DFT results

Ta2NbIrNi2 (space group I4mm) / HSE06 hybrid DFT / volume: 14.7 Å³/atom
tungsten germanide (W2Ge) (space group #164) / r2SCAN+rVV10 / volume: 15.8 Å³/atom
TiSi2 (titanium disilicide) (space group #11) / DFT (PBEsol) / volume: 13.9 Å³/atom; vs experimental value: TiSi2 (Fddd): volume 14.14 Å³/atom (diffraction)
barium indium oxide (Ba2InO4) (space group #139) / r2SCAN meta-GGA / volume: 16.9 Å³/atom